When L12 HfRh3 is calculated with LDA, the density of states within about 0.4 eV of the Fermi energy is 0.927 states/eV per atom.
Experiment gives YCu (Pnma) a Debye temperature of 260 K (calorimetric, calorimetry 2-80 K). We ran SevenNet-l3i5 (machine-learned potential) on YCu (Pm-3m) and found that its longitudinal sound velocity vl (polycrystalline) is 4.102 km/s, its vt (polycrystal) is 1.995 km/s and its θD from elastic constants is 241.7 K.
When the pyrite-type OsS2 (001) surface (#205) (11.2 Å film) is calculated with PBEsol, the calculated lowest direct bandgap is 0.388 eV.
Experiment gives GeSe (orthorhombic layered, Pnma) an ionisation energy of 5.48 eV (XPS). We ran HSE06 on a freestanding sheet of orthorhombic GeSe (3 layers) and found that its ionisation energy is 4.81 eV.
We ran PBE on a neutral Se-on-Te antisite (site 1 of 2) in a sheet of Hf4SeS3Te4 (36-atom cell, from the pure elements) (remark: doubtful: it includes the strain energy of another functional's geometry) and found that its E_form is -0.92 eV.
We ran PBE on the neutral oxygen vacancy (V_{O}) (site 3 of 8) in HfZrTi2O8 (#6) (24-atom cell, from the pure elements) (remark: doubtful: it includes the strain energy of another functional's geometry) and found that its E_form is 5.73 eV.
When substitutional selenium (Se_{As}) in a sheet of As (under +2% of biaxial strain in its plane, 1 in 32) is calculated with LDA, the a-axis lattice constant is 3.792 angstrom, the lattice parameter b is 4.348 angstrom, the thickness between the outermost atoms is 2.559 angstrom, the average of the 3 shortest interatomic distances from the doping site is 2.558 angstrom and the change in the in-plane area per atom is 0.000 %.
When In3P2Sb (C2221) is calculated with PET-MAD-S 1.6 (machine-learned potential), the shear modulus (VRH average) is 26.91 GPa, the Young's modulus E in the Hill approximation is 69.67 GPa and the ω_max(Γ) of the simulation cell is 312.1 cm^-1.
When the (001) surface of Ti3CN2 (I4/mmm) (19.1 Å film) is calculated with RPBE, the work function Φ is 2.75 eV.
When HfZrSSe3 (#12) is calculated with r2SCAN (remark: doubtful: it includes the strain energy of another functional's geometry), the ΔEf is -1.63 eV per atom.
When the In3P2As (11-20) surface (#156) (8.4 Å film) is calculated with r2SCAN, the calculated VBM–CBM gap is 1.46 eV.
We ran PBEsol on the neutral aluminum vacancy (V_{Al}) (next to 1 N and 3 O) in Al3NO3 (#166) (28-atom cell, from the pure elements) and found that its E_form is 10.51 eV.
We ran PBE on Sb substituting for Si (6-fold site) in PdNiSi2 (P21/m) (1 in 16) and found that its density of states within about 0.4 eV of the Fermi energy is 0.341 states/eV per atom.
When CoPd (#166) is calculated with EAM (force field), the V/N is 13.2 Å^3/atom.
When the TiVO4 (100) surface (#65) (6.4 Å film) is calculated with PBE (remark: doubtful: it includes the strain energy of another functional's geometry), the surface energy σ is 0.21 J/m2.
When the InGaAsSb (11-20) surface (#156) (10.7 Å film) is calculated with B3LYP, the conduction band minimum below the vacuum level is 3.58 eV.
When the (100) surface of La3Ni2B2N3 (I4/mmm) (7.4 Å film) is calculated with PBEsol, the work function Φ is 2.69 eV.
When the (11-20) surface of MgSnN2 (R3m) (3.4 Å film) is calculated with r2SCAN+rVV10, the conduction band minimum below the vacuum level is 4.10 eV.
When a neutral S vacancy in a sheet of NbS2 (36-atom cell, S-rich) is calculated with LDA (remark: doubtful), the E_form is 1.81 eV.
When a (001)-oriented surface of monteponite (CdO) (4.7 Å film) is calculated with LDA, the density of states within about 0.2 eV of the Fermi energy is 0.132 states/eV per atom.
We ran HSE06@PBE on HfZrS2Se2 (C2/m) (remark: doubtful: the step to a band edge, which was taken from another method's bands, may not hold here) and found that its calculated lowest direct bandgap is 1.086 eV.
We ran optB88-vdW on a freestanding sheet of 1T-TiSe2 (2 layers) and found that its density of states within about 0.2 eV of the Fermi energy is 0.259 states/eV per atom.
When the MoAg (010) surface (#11) (8.2 Å film) is calculated with PBEsol, the calculated VBM–CBM gap is 0.00 eV.
Experiment gives WSSe (P3m1) an optical gap of 1.9 eV (film, 1 layer, 0 K, photoluminescence). When the neutral sulfur vacancy (V_{S}) in WSSe (#187) (24-atom cell) is calculated with PBE0@PBE, the calculated largest energy gap near the Fermi level is 1.382 eV and the calculated energy gap between occupied and unoccupied states is 1.382 eV.
We ran r2SCAN on a (11-20) surface slab of TaB2 (about 9 Å thick, with Mo for the outermost Ta) and found that its density of states within about 0.2 eV of the Fermi energy is 0.419 states/eV per atom.
We ran r2SCAN on a freestanding sheet of SnGeSeTe (#26) (2 layers) (remark: doubtful) and found that its conduction band minimum below the vacuum level is 3.45 eV.
We ran LDA on CdAsP (I212121) and found that its ΔEf is -0.04 eV per atom.
Measurements on MgSiO3 (Pnma) find a shear modulus of 177 GPa (Brillouin scattering). Measurements on MgSiO3 (enstatite, Pbca) find a Debye temperature of 731 K (from elastic constants, from room-temperature mean sound velocity). Measurements on MgSiO3 (orthorhombic) find a Poisson's ratio of 0.216 (single crystal, 298 K, Hill average from single-crystal elastic constants, Brillouin scattering). Measurements on MgSiO3 (perovskite, Pnma) find a longitudinal speed of sound of 10.94 km/s (298 K, isotropic average) and a transverse speed of sound of 6.7 km/s (isotropic aggregate value). Measurements on MgSiO3 (phase not stated) find a Young's modulus of 90 GPa (ceramic). When MgSiO3 (#12) is calculated with MACE-MPA-0+D3(BJ) (machine-learned potential), the shear modulus (VRH average) is 66.43 GPa, the Young's modulus E in the Hill approximation is 177.7 GPa, the Poisson's ratio from the Hill-averaged bulk and shear moduli is 0.337, the longitudinal sound velocity vl (polycrystalline) is 8.648 km/s, the vt (polycrystal) is 4.285 km/s and the θD from elastic constants is 683.0 K.
We ran PBEsol on the FePtPd2Ni2 (100) surface (#5) (4.3 Å film) and found that its density of states within about 0.2 eV of the Fermi energy is 1.164 states/eV per atom, its electron spin polarization in an energy window around EF is -57.83 % and its highest spin moment of any atom is 3.123 μ_B.
When InGaAl2P4 (P-4m2) is calculated with GW (G₀W₀@PBEsol), the calculated largest energy gap near the Fermi level is 2.196 eV and the calculated energy gap between occupied and unoccupied states is 2.196 eV.
We ran PBE+D3(BJ) on Bi3SbSe2STe3 (#8) and found that its CBM effective mass is 0.17 m0.
As measured, SrB6 (Pm-3m) has a formation enthalpy of -50.4 kcal/mol, or -0.312 eV/atom (298 K). We ran SevenNet-0+D3(BJ) (machine-learned potential) on SrB6 (#221) and found that its ΔEf is -0.51 eV per atom.